{"formula": "Sb2O3", "sg": "Pmn2_1", "xc": "DFT (PBE)", "formation energy [eV per atom]": -1.3, "measured": "Sb2O3 (cubic, Fd-3m): formation enthalpy = -708.8 kJ/mol (298 K)"}
{"formula": "VReRuP (vanadium rhenium ruthenium phosphide)", "sg": "I-4", "xc": "r2SCAN meta-GGA", "bulk modulus B [GPa]": 283}
{"formula": "U2Si (uranium silicide)", "sg": "C2/m", "case": "temperature: 1200", "xc": "PET-OMat, by heating in classical dynamics", "transition temperature Ttr for the first symmetry change of the mean structure (uMLIP molecular dynamics) [K]": 938}
{"formula": "δ-Ni2Al3", "sg": "P-3m1", "case": "(11-20) surface, no spin", "xc": "r2SCAN meta-GGA", "specific surface energy [J m⁻²]": 1.9}
{"formula": "Ba2UVO6 (barium uranium vanadium oxide)", "sg": "Fm-3m", "xc": "r2SCAN meta-GGA", "net magnetic moment μ [μB per atom]": 0.0}
{"formula": "LaMgOsSi2 (lanthanum magnesium osmium silicide)", "sg": "P4/nmm", "xc": "DFT (PBE)", "net magnetic moment μ [μB per atom]": 0.0}
{"formula": "rhombohedral BaTiO3", "sg": "R3m", "xc": "r2SCAN+U", "average volume per atom [A^3/atom]": 13, "measured": "volume = 12.83 Å³/atom (diffraction)"}
{"formula": "Pb3BrF5", "sg": "Pmn2_1", "xc": "DFT (PBE)", "formation energy [eV per atom]": -2.1}
{"formula": "Ca2ReTcO6 (calcium rhenium technetium oxide)", "sg": "P2_1/c", "xc": "r2SCAN meta-GGA", "density ρ [g/cm³]": 6.57, "cohesive energy Ec [eV per atom]": 5.88}
{"formula": "Sn2P2Se6", "sg": "R-3", "xc": "HSE06+D3", "calculated minimum direct band gap [eV]": 1.66, "density ρ [g/cm³]": 4.98, "E_compound − E_competing phases [meV per atom]": 52, "measured": "Sn2P2Se6 (phase not stated): density = 5.11 g/cm³ (monoclinic); Sn2P2Se6 (Pc): band gap = 2.0 eV (77 K)"}
{"formula": "RbBO2", "sg": "Cmc2_1", "xc": "r2SCAN+rVV10", "density ρ [g/cm³]": 3.41, "E_compound − E_competing phases [meV per atom]": 47, "cohesive energy Ec [eV per atom]": 5.64}
{"formula": "CsCd4As3 (cesium cadmium arsenide)", "sg": "P4/mmm", "xc": "r2SCAN meta-GGA", "bulk modulus B [GPa]": 30}